Computed values

1. Ta6WMo (space group Fmmm): r2SCAN volume 17.5 Å³ per atom
2. Mn2Pd4InSb (space group R-3m, no. 166): MACE-MPA-0 (machine-learned potential) volume 16.7 Å³ per atom
3. Pd3Au2Ga2 (space group C2/m, no. 12): r2SCAN volume 16.1 Å³ per atom
4. CS2 (space group Pbcn, no. 60), under 2 GPa pressure: PET-OMat-S+D3(BJ) (machine-learned potential) volume 21.7 Å³ per atom
5. MnCoZn2 (space group I4/mmm, no. 139): PET-OMat-S (machine-learned potential) volume 12.9 Å³ per atom
6. Ru2RhNi2Ga5 (space group R-3m, no. 166): SevenNet-l3i5 (machine-learned potential) volume 13.4 Å³ per atom
7. wolframite InTaO4, -1% isotropic strain within the (010) plane: CHGNet 0.3.0+D3(BJ) (machine-learned potential) volume 12.2 Å³ per atom; vs expt.: unstrained InTaO4 (P2/c): volume 11.98 Å³/atom (diffraction)
8. Ag2ZnCl4 (space group Aem2, no. 39): SevenNet-0 (machine-learned potential) volume 28.2 Å³ per atom
9. L12 Fe3Ga, uniaxial [110] strain of -1%: r2SCAN volume 12.0 Å³ per atom; vs expt.: unstrained Fe3Ga (Pm-3m): volume 12.67 Å³/atom (diffraction)
10. ordered MgGeP1.5As0.5 (space group C2, no. 5): PET-MAD-S 1.6 (machine-learned potential) volume 22.8 Å³ per atom
11. Ca2Pt2In (space group C2/c), +0.5% biaxial strain in the (100) plane: PBEsol volume 22.2 Å³ per atom
12. Ti2CN (space group C2/m), +3% uniaxial strain along [100]: CHGNet 0.3.0 (machine-learned potential) volume 10.0 Å³ per atom
13. CoPdNi2Si4 (space group Pm, no. 6), -3% isotropic strain within the (001) plane: r2SCAN volume 12.1 Å³ per atom
14. TaSn2 (space group Fddd, no. 70): r2SCAN volume 22.4 Å³ per atom; vs expt.: volume 22.04 Å³/atom (diffraction)
15. CeAu2Si2 (space group I4/mmm, no. 139): PBEsol volume 18.4 Å³ per atom; vs expt.: volume 18.89 Å³/atom (diffraction)
16. Fe5PdNi6 (space group Cmmm), -1.5% uniaxial strain along [100]: PBEsol volume 11.1 Å³ per atom